First-principles data

Q: What does RPBE+D3 give for a sheet of SiS2 (P42/nmc) (1 layer)?
A: The electron affinity (EA) is 3.77 eV.

Q: What does PBE+D4 give for the (11-20) surface of HgCdSTe (R3m) (8.9 Å film)?
A: The electron affinity (EA) is 4.23 eV.

Q: What does r2SCAN give for the (100) surface of N-melilite La2Si3N4O3 (film 11.7 angstroms in thickness)?
A: The electron affinity (EA) is 1.87 eV.

Q: What does HSE06@PBE give for the (11-20) surface of AlYO3 (P3m1) (5.0 Å film)?
A: The electron affinity (EA) is 2.29 eV.

Q: What does PBE give for the (11-20) surface of trigonal CuScTe2 (P3m1) (film 8.5 angstroms in thickness)?
A: The electron affinity (EA) is 3.95 eV.

Q: What does LDA give for the (010) surface of orthorhombic GeSiO4 (Cmmm) (film 15.3 angstroms in thickness)?
A: The electron affinity (EA) is 5.70 eV.

Q: What does PBE+D3(BJ) give for the (110) surface of tetragonal Ba2S3 (I41md) (film 6.5 angstroms in thickness)?
A: The electron affinity (EA) is 2.32 eV.

Task: estimate the HSE06 result for a 2D sheet of trigonal BiI3 (P-31m) (2L).
Answer: electron affinity (EA) 3.88 eV

Task: estimate the LDA result for a 2D sheet of tetragonal LiSbO2 (P4mm) (4L) (remark: doubtful).
Answer: electron affinity (EA) 4.41 eV

Task: estimate the PBEsol result for the (010) surface of Sc4InN5 (Immm) (4.5 Å film).
Answer: electron affinity (EA) 2.91 eV

Task: estimate the r2SCAN+D3(BJ)-ATM result for the (11-20) surface of trigonal Zn3MgS2Se2 (P3m1) (film 10.0 angstroms in thickness).
Answer: electron affinity (EA) 3.46 eV

Task: estimate the PBE result for a 2D sheet of Sb3GaSe4Te2 (remark: doubtful).
Answer: electron affinity (EA) 4.62 eV

Task: estimate the PBEsol result for the (010) surface of MgCd2SeTe2 (Cm) (11.2 Å film).
Answer: electron affinity (EA) 3.94 eV

Task: estimate the PBE+D3(BJ) result for the (110) surface of zinc blende CdSe (F-43m) (film 8.8 angstroms in thickness).
Answer: electron affinity (EA) 4.39 eV
As measured, CdSe (wurtzite, P63mc) has an electron affinity of 4.95 eV (300 K).

Q: What does PBEsol give for the (110) surface of CsCl-type CsI (Pm-3m) (19.1 Å film)?
A: The electron affinity (EA) is 1.48 eV.
Measurements on CsI (Pm-3m) find an electron affinity of 0.1 eV.

Task: estimate the HSE06@PBE result for a (111) film of Ag2O (about 8 Å thick, with Se for the outermost O).
Answer: electron affinity (EA) 4.14 eV

Task: estimate the PBEsol result for the (100) surface of tetragonal LaVO4 (I41/amd) (11.3 Å film).
Answer: electron affinity (EA) 4.20 eV

Q: What does r2SCAN give for the (110) surface of cubic AgYCs2F6 (Fm-3m) (film 6.6 angstroms in thickness)?
A: The electron affinity (EA) is 2.75 eV.

Task: estimate the PBE+D3(BJ) result for a 2D sheet of bulk Janus 3R-MoSSe (3L) (remark: doubtful).
Answer: electron affinity (EA) 5.74 eV

Q: What does LDA give for a 2D sheet of MnP2SnSe5S?
A: The electron affinity (EA) is 4.51 eV.

Q: What does WC give for the (110) surface of cubic BP (film 11.3 angstroms in thickness)?
A: The electron affinity (EA) is 5.37 eV.

Task: estimate the PBE result for the (110) surface of monoclinic Al2InSc2N5 (C2/m) (film 11.7 angstroms in thickness).
Answer: electron affinity (EA) 2.82 eV

Q: What does LDA give for the (11-20) surface of hexagonal Y2O3 (P-3m1) (film 7.3 angstroms in thickness)?
A: The electron affinity (EA) is 1.84 eV.
Measurements on Y2O3 (Ia-3) find an electron affinity of 1.84 eV.

Task: estimate the PBE result for the (11-20) surface of rhombohedral Al2PAs (R3m) (film 7.9 angstroms in thickness).
Answer: electron affinity (EA) 4.27 eV

Q: What does rev-vdW-DF2 give for a 2D sheet of monoclinic TiHfS2Se2 (Pm) (2L) (remark: doubtful)?
A: The electron affinity (EA) is 5.75 eV.

Q: What does revPBE+D3(BJ) give for a 2D sheet of tetragonal SnPbO2 (P4/nmm) (number of layers: 1) (remark: doubtful)?
A: The electron affinity (EA) is 1.20 eV.

Task: estimate the LDA result for a 2D sheet of Bi2Sb2Se3Te3 (remark: doubtful).
Answer: electron affinity (EA) 4.80 eV

Task: estimate the LDA result for a 2D sheet of SbInSeTe2 (remark: doubtful).
Answer: electron affinity (EA) 4.55 eV

Task: estimate the r2SCAN result for the (100) surface of tetragonal In3As2Sb (I-4m2) (film 8.8 angstroms in thickness).
Answer: electron affinity (EA) 3.98 eV

Task: estimate the BLYP result for the (11-20) surface of rhombohedral AlScN2 (R-3m) (film 9.1 angstroms in thickness).
Answer: electron affinity (EA) 2.37 eV

Task: estimate the HSE06@PBE result for a sheet of 1T-SnSe2 (P-3m1) (4 layers).
Answer: electron affinity (EA) 5.11 eV
In the lab, SnSe2 (P-3m1) shows an electron affinity of 5.18 eV (n-type).

Q: What does PBE+D3 give for the (110) surface of cubic ZnSe (film 15.9 angstroms in thickness)?
A: The electron affinity (EA) is 4.10 eV.
In the lab, the (110) surface of ZnSe (F-43m) shows an electron affinity of 4.12 eV ((110) face, photoemission ionisation energy minus band gap).